Calculated properties

crystal & symmetry & theory & atomic volume [Å³/atom] & lab value \\
\hline
tetragonal As2TeY3 & I4/mmm, tetragonal & r2SCAN & 26.2 & - \\
orthorhombic CuNi2Zr2 & Immm, orthorhombic & r2SCAN & 15.4 & - \\
tetragonal Ag5LaSc4 & P4/mmm, tetragonal & r2SCAN & 21.2 & - \\
rhombohedral Al6C3N2 & R-3m, rhombohedral & r2SCAN & 10.8 & volume = 11.08 Å³/atom (diffraction) \\
Na5SbO5 & C2/m & r2SCAN & 12.9 & - \\
AgAl3As2Te2 & Cm & r2SCAN & 26.5 & - \\
orthorhombic MoTaTe4 & Pmn21, orthorhombic & r2SCAN+rVV10 & 26.1 & - \\
orthorhombic MnNi2 & Cmmm, orthorhombic & r2SCAN & 11.5 & - \\
double perovskite Ca2MnO6Re & - & r2SCAN & 11.7 & - \\
orthorhombic CsHgLaTe3 & Cmcm, orthorhombic & r2SCAN+rVV10 & 38.9 & - \\
monoclinic N2OZr8 & C2/m, monoclinic & r2SCAN & 17.5 & - \\
Cu2MgSiSe2S2 & C2 & HSE06+D3 & 19.6 & - \\